Simulation summary

compound & symmetry & case & theory & remark & result & measured \\
\hline
Y2FeCoGe4 & C2, No. 5 & +0.75% biaxial strain in the (001) plane & r²SCAN & - & longest distance from Fe to its first shell of neighbours 2.378 Å; strain normal to the (001) plane -0.924 % & - \\
HoCoC & P4_2/mmc, No. 131 & at 2.5 GPa & rMS-RPBEl & - & calculated band gap 0.00 eV & - \\
YRu2Hg3 & P6/mmm, No. 191 & - & rev-vdW-DF2 & doubtful: it includes the strain energy of another functional's geometry & formation energy 0.29 eV/atom & - \\
C16H10CdN4O2 & P-1, No. 2 & - & r2SCAN+D3(BJ) & - & bulk modulus 17 GPa & - \\
C20H14S2 & P2_1/c, No. 14 & at 1 GPa & SCC-DFTB+LJ (tight binding) & doubtful & hole mass (harmonic mean over directions) 7.388 m_e & - \\
HfMoS2Te2 & P3m1, No. 156 & - & HSE03 & doubtful: the average over energy may be far from the value at the Fermi level itself, and can even change the other way & density of states within about 0.2 eV of the Fermi level 0.289 states/eV per atom & - \\
KNaPuCl6 & Cm, No. 8 & - & BEEF-vdW & - & largest spin moment on one atom 4.329 μB & - \\
RhZn2Ga & P2_1/m, No. 11 & +0.5% biaxial strain in the (001) plane & r²SCAN & - & density of states within about 0.2 eV of the Fermi level 0.360 states/eV per atom; energy relative to the unstrained cell 0.465 meV/atom; mean in-plane stress, positive in tension 1.211 GPa & - \\
gamma-molybdenum monocarbide & P-6m2, No. 187 & +5.4% shear strain between [0001] and [11-20] & r2SCAN+rVV10 & - & density of states within about 0.2 eV of the Fermi level 0.205 states/eV per atom; mean Fermi velocity 5.730 10⁵ m/s; energy relative to the unstrained cell 25.18 meV/atom; shear stress 14.38 GPa & - \\
Mg2Sn5S5Se2 & R3m & -2.4% biaxial strain in the (10-10) plane, other dimensions held & GGA-PBEsol & - & density of states within about 0.4 eV of the Fermi level 0.086 states/eV per atom; energy relative to the unstrained cell 12.65 meV/atom; mean in-plane stress, positive in tension -3.899 GPa & - \\
barium bismuth oxide & Pm-3m, No. 221 & - & MACE-MPA-0 (machine-learned potential) & - & volume 17.3 Å³/atom & BaBiO3 (C2/m): volume = 16.35 Å³/atom (diffraction) \\
SnTiPtSe6 & P-31c & - & r2SCAN+D3(BJ) & - & calculated band gap 0.31 eV & - \\
LaLuCu2O6 & R32, No. 155 & at 8 GPa & GGA-PBEsol & - & calculated band gap 0.00 eV & - \\
c-boron nitride & - & +2% biaxial strain in the (111) plane & DFT-LDA & - & lowest optical phonon at the zone centre (negative if imaginary) 998.8 cm⁻¹; mean electronic relative permittivity 4.603; long-wavelength refractive index (mean over directions) 2.145; birefringence (extraordinary less ordinary index) -0.031 & unstrained BN (F-43m): electronic permittivity = 4.5; unstrained BN (hexagonal layered (hBN), P63/mmc): size of the birefringence = 0.9 (single crystal, at 250 nm, optically negative, imaging spectroscopic ellipsometry); unstrained BN (zincblende, F-43m): refractive index = 2.117 (visible range) \\
Sr3AsClBr2 & P4/mmm, No. 123 & -1% biaxial strain in the (001) plane & HSE & - & electron effective mass 0.40 m_e & - \\
Ga6Al2Se5S3 & P3m1 & - & SOGGA & - & hole mass (harmonic mean over directions) 0.549 m_e & - \\